Computed values

MVS gives monoclinic GaAlBP$_{3}$ (Cm, #8) a computed max. energy gap near E$_{F}$ of 1.302 eV and a computed occupied-unoccupied gap of 1.302 eV.
DFT-r2SCAN gives Pt substituting for Ni (site 1 of 2) in Cs4CdNi3F12 (R-3m) (1 in 6) a computed max. energy gap near E$_{F}$ of 2.203 eV and a computed occupied-unoccupied gap of 2.203 eV.
TPSSh gives Sc substituting for W in Ba2WO5 (Pnma) (1 in 4) a computed max. energy gap near E$_{F}$ of 1.729 eV, a computed occupied-unoccupied gap of 1.267 eV, a net spin magnetic moment per cell of 3 μ_B and a maximum local spin moment of 0.803 μ_B. Experimentally, undoped Ba2WO5 (Pnma) has a band gap of 3.9 eV (powder, UV-vis diffuse reflectance).
DFT-HSE06 gives a substitutional Ga impurity at the Al site in orthorhombic InAl$_{2}$AsSb$_{2}$ (Imm2, #44) (on 1 of 18 sublattice sites) a computed max. energy gap near E$_{F}$ of 1.470 eV and a computed occupied-unoccupied gap of 1.470 eV.
DFT (LDA) gives Ca substituting for Mg (site 2 of 3) in Mg5Zn3O8 (P2/m) (1 in 10) a computed max. energy gap near E$_{F}$ of 2.884 eV and a computed occupied-unoccupied gap of 2.884 eV.
MVS predicts that Pt substituting for Sn in rutile SnO2 (P42/mnm) (1 in 8) has a computed max. energy gap near E$_{F}$ of 2.089 eV and a computed occupied-unoccupied gap of 2.089 eV. In experiments on undoped SnO2 (rutile, P42/mnm), the band gap is 3.7 eV (0 K).
DFT-HSE06 gives monoclinic AgSeF$_{5}$ (Cc, #9) a computed max. energy gap near E$_{F}$ of 5.229 eV, a computed occupied-unoccupied gap of 5.229 eV, a modulus of rigidity (Hill average) of 3.59 GPa, a Hill-averaged Young's modulus of 9.29 GPa and a ν$_{VRH}$ of 0.292.
DFT-HSE06 predicts that a substitutional Ba impurity at the Rb site in orthorhombic CsRb$_{2}$MgBr$_{5}$ (Immm, #71) (on 1 of 8 sublattice sites) has a computed max. energy gap near E$_{F}$ of 4.734 eV and a computed occupied-unoccupied gap of 0.000 eV.
B1WC gives beta-Y2Si2O7 (C2/m) a computed max. energy gap near E$_{F}$ of 6.376 eV and a computed occupied-unoccupied gap of 6.376 eV.
DFT-HSE06 predicts that a neutral Pb vacancy in rhombohedral CsPbF$_{3}$ (R3c, #161) (supercell size: 30 atoms) has a computed max. energy gap near E$_{F}$ of 3.197 eV and a computed occupied-unoccupied gap of 1.554 eV.
GAM predicts that a 2D form of Ga$_{6}$Se$_{5}$S has a computed max. energy gap near E$_{F}$ of 2.162 eV and a computed occupied-unoccupied gap of 2.162 eV.
DFT-HSE06 predicts that a substitutional Ru impurity at the Ta site in trigonal BaTa$_{2}$O$_{6}$ (P$\bar{3}$1m, #162) (dopant: Ru, 25%) has a computed max. energy gap near E$_{F}$ of 2.492 eV, a computed occupied-unoccupied gap of 2.492 eV, a net spin magnetic moment per cell of 3 μ_B and a maximum local spin moment of 2.187 μ_B. In the lab, undoped BaTa2O6 (orthorhombic) shows a band gap of 4.1 eV.
HISS predicts that a substitutional Ba impurity at the Sr site in orthorhombic SrO$_{2}$ (Cmcm, #63) (dopant: Ba, 6.25%) has a computed max. energy gap near E$_{F}$ of 5.369 eV and a computed occupied-unoccupied gap of 5.369 eV.
HISS predicts that monoclinic Sn$_{3}$Ge$_{5}$Si$_{4}$ (Cm, #8) has a computed max. energy gap near E$_{F}$ of 0.508 eV and a computed occupied-unoccupied gap of 0.508 eV.
DFT (LDA) predicts that a neutral Si-on-Hg antisite in Tl2HgSiSe4 (I-42m) (32-atom cell) has a computed max. energy gap near E$_{F}$ of 0.342 eV and a computed occupied-unoccupied gap of 0.342 eV.
HSEsol+SOC predicts that Sb12P2Se14Te7 (P1) (middle pair) has a computed max. energy gap near E$_{F}$ of 0.508 eV and a computed occupied-unoccupied gap of 0.508 eV.